MgCdSSe (P3m1, trigonal), (11-20) surface plane, 6.3 Å film | DFT-PBEsol | EA 3.74 eV
P, ultrathin sheet | DFT-r2SCAN | EA 4.24 eV
Ge₅Sn₂C₅ (Pm, monoclinic) | DFT-r2SCAN | DOS near EF (about ±0.4 eV) 0.207 states/eV per atom
Al₅P₃As₂, (100) slab, about 8 Å thick ({110} on the underlying cubic axes), with Sb for the outermost As | r2SCAN+D4 | ionization energy 5.69 eV
WAl12 (Im-3), neutral H interstitial, 26-atom cell | DFT-PBE | DOS near EF (about ±0.4 eV) 0.287 states/eV per atom
Sr₂CuAsO₆ (Fm-3m, cubic), In_As defect, 1 in 4 | DFT-PBE (remark: doubtful: it includes the strain energy of another functional's geometry) | substitutional energy 1.35 eV
Ni₂PI (Pmn2₁, orthorhombic), (100) surface plane, 5.2 Å film | DFT-PBE | average nearest-neighbour interatomic distance 2.278 Å | slab thickness d between the centres of the outermost atoms 5.224 Å | smallest interatomic separation 2.185 Å
alpha-SnO (P4/nmm, tetragonal), ultrathin sheet, 1 layer | PBE+D3(BJ) | average nearest-neighbour interatomic distance 2.249 Å | vertical distance between the top and bottom atoms 2.374 Å | a-axis lattice constant 3.820 Å
SnGeHf₂O₆, ultrathin sheet | PBEsol+SOC (remark: doubtful) | EA 2.86 eV
wurtzite BeO, (11-20) surface plane, 5.4 Å film | Tersoff (force field) | surface energy 0.87 J/m2
B2 NiMn (Pm-3m) | revPBE | magnetic moment 2.20 Bohr magnetons per atom
LaYAl6 (P-6m2), (11-20) surface, 9.6 Å film | SevenNet-l3i5 (machine-learned potential) | surface energy 0.84 J/m2
Ti₂CTe₂ (I4/mmm, tetragonal) | r2SCAN+rVV10 | E_form -0.59 eV per atom
SnO2 (P3221), (0001) surface, 6.3 Å film | DFT-PBE | ionization energy 7.61 eV; vs experimental value: SnO2 (rutile, P42/mnm): ionisation energy 8.5 eV
Al₄HfZrC₅ (R3m, rhombohedral), neutral v_C defect (site 1 of 5), 33-atom cell | DFT-PBE | DOS near EF (about ±0.4 eV) 0.151 states/eV per atom
BeTe (F-43m, cubic) | DFT-PBE | CBM effective mass 0.35 mₑ
MoWO6 (P4mm) | DFT-PBEsol | E_form -2.07 eV per atom
LiOs₂AgO₆ (R32, rhombohedral), B_O defect (next to 1 Li and 2 Os), 1 in 24 | MACE-MPA-0 (machine-learned potential) | substitutional energy 2.34 eV
NaLiV₂O₆ (C2/c, monoclinic) | DFT-PBE | E_form -2.34 eV per atom
MoSeTe (P63mc) | r2SCAN+rVV10 | hole effective mass (harmonic mean over directions) 1.088 mₑ
La5Sn3 (P63/mcm), neutral H interstitial, 32-atom cell, La-rich | r2SCAN+SOC (remark: doubtful: it includes the strain energy of another functional's geometry) | defect formation energy -1.03 eV
Ga₂AlPAs₂ (Imm2, orthorhombic), (010) surface plane, 6.0 Å film | DFT (LDA) (remark: doubtful: it includes the strain energy of another functional's geometry) | surface energy 0.88 J/m2
vacancy-ordered double perovskite Cs2PtBr6 (Fm-3m), (110) surface, 3.9 Å film | DFT-PBE | EA 4.39 eV
Au3NbSe4 (P-43m) | GW (G₀W₀@PBE) | theoretical bandgap energy 0.87 eV